K₃O₃N (space group I4cm, No. 108) / an optimally tuned hybrid / calculated energy band gap: 2.0 eV
alpha-PbO (space group P4/nmm) / r²SCAN+rVV10 / calculated energy band gap: 1.5 eV; vs observed: band gap 1.92 eV (α-PbO litharge, tetragonal)
TaCuS₃ (space group Pnma, No. 62) / HSE06+D3 / calculated energy band gap: 1.1 eV; vs observed: optical gap 1.0 eV (roughly, at an unstated temperature, by diffuse reflectance, on a powder)
AlZn₂AgS₄ (space group I-42m, No. 121) / G0W0 with spin-orbit coupling / calculated energy band gap: 3.4 eV